First-principles data

We ran OFR2 on rock-salt TaC (Fm-3m) (+4.5% uniaxial strain along [110]) and found that its V/N is 11.3 Å³ per atom. When unstrained TaC (Fm-3m) is measured, the volume is 11.04 Å³/atom (diffraction).
We ran HSE on AgGa4AlS8 (P-42m) and found that its V/N is 22.1 Å³ per atom.
We ran r²SCAN on Al2WO6 (P-31m) and found that its V/N is 9.3 Å³ per atom.
We ran r2SCAN+rVV10 on Ga4NP2As (I-42m) and found that its V/N is 18.0 Å³ per atom.
When ZnHg3Se4 (Amm2) is calculated with PET-MAD-S 1.6 (machine-learned potential), the V/N is 29.4 Å³ per atom.
When MgCd3S2Se2 (Pm) is calculated with SCAN+rVV10, the V/N is 26.0 Å³ per atom.
We ran DFT-LDA on cubic perovskite lead(II) titanate and found that its V/N is 11.8 Å³ per atom. As measured, PbTiO3 (P4mm) has a volume of 12.67 Å³/atom (158 K, diffraction).
When cadmium(II) selenide (CdSe) (Pmmn) is calculated with r²SCAN, the V/N is 31.4 Å³ per atom. In experiments on CdSe (P63mc), the volume is 28.05 Å³/atom (diffraction).
We ran SCAN+rVV10 on CoSn2 (Fm-3m) and found that its V/N is 19.0 Å³ per atom. Measurements on CoSn2 (I4/mcm) find a volume of 18.42 Å³/atom (diffraction).
We ran r²SCAN on Ti5Si (Cmmm) and found that its V/N is 16.1 Å³ per atom.
We ran HISS on YCo2NiB (P4/mmm) (remark: doubtful: a missing or small moment may come from starting with too little spin, or none) and found that its V/N is 11.9 Å³ per atom.
When Mg6PtIn2 (P-62m) is calculated with MS1, the V/N is 21.2 Å³ per atom.